DFT results

formula, space group, system, theory, remark, theoretical fundamental band gap from G₀W₀ [eV], lab value
hexagonal Ba₃SbBO₃, "P6₃/mmc, hexagonal", -, G0W0 from r2SCAN, -, 2.98, -
cubic Nd₂Zr₂O₇, "Fd3̄m, cubic", -, G0W0 from r2SCAN, 4f levels left out, 5.58, -
monoclinic Pb₃GeO₅, "P2₁, monoclinic", -, G0W0 from r2SCAN, -, 3.81, -
monoclinic CaTeO₃, "P2₁, monoclinic", -, G0W0 from r2SCAN, -, 5.55, -
monoclinic AuIrSe₄, "P2/m, monoclinic", -, G0W0 from r2SCAN, -, 0.56, -
triclinic La₇Ta₃W₄O₃₀, "P1̄, triclinic", -, G0W0 from r2SCAN, -, 5.42, -
monoclinic CaAl₂O₄, "P2₁/m, monoclinic", -, G0W0 from r2SCAN, -, 8.21, -
tetragonal LiAlTe₂, "I4̄2d, tetragonal", -, G0W0 from r2SCAN, -, 3.72, -
tetragonal Sc₃Si₆N₁₁, "P4bm, tetragonal", -, G0W0 from r2SCAN, -, 4.25, -
orthorhombic Ag₂CdSiS₄, "Pmn2₁, orthorhombic", -, G0W0 from r2SCAN, -, 2.37, "band gap 2.56 eV (powder, diffuse reflectance)"
orthorhombic YInO₃, "Pnma, orthorhombic", -, G0W0 from r2SCAN, -, 4.80, "YInO3 (P63cm): band gap 3.8 eV (powder, diffuse reflectance edge)"
ZnBeSi2N4, Pc, -, G0W0 from r2SCAN, -, 6.60, -
monoclinic Bi₂O₂(SO₄), "C2/c, monoclinic", atoms: as cut, G0W0 from r2SCAN, -, 4.57, -
rhombohedral Ag₃ScCl₆, "R3̄, rhombohedral", atoms: as cut, G0W0 from r2SCAN, -, 5.00, -
orthorhombic Nd₃AlSe₆, "Cmc2₁, orthorhombic", -, G0W0 from r2SCAN, 4f levels left out, 3.07, -
tetragonal Ba₃SrTi₄O₁₂, "I4mm, tetragonal", -, G0W0 from r2SCAN, -, 3.55, -
monoclinic InGaAl₂O₆, "C2/m, monoclinic", -, G0W0 from r2SCAN, -, 5.19, -
triclinic LiBeBO₃, "P1̄, triclinic", -, G0W0 from r2SCAN, -, 9.90, -
monoclinic CdAu₂SiSe₂S₂, "C2, monoclinic", -, G0W0 from r2SCAN, -, 2.93, -
orthorhombic ZnGeN2, Pna21, atoms: as cut, G0W0 from r2SCAN, -, 3.50, band gap 3.3 eV (approximate value)
CsSbCl4, C2/m, -, G0W0 from r2SCAN, -, 5.40, -
monoclinic Sr₃WO₆, "P2₁/c, monoclinic", -, G0W0 from r2SCAN, -, 5.14, -
monoclinic Na₂UTe₂O₁₀, "C2/m, monoclinic", -, G0W0 from r2SCAN, -, 4.57, -
hexagonal InAl₂N₃, "P6₃mc, hexagonal", -, G0W0 from r2SCAN, -, 2.80, -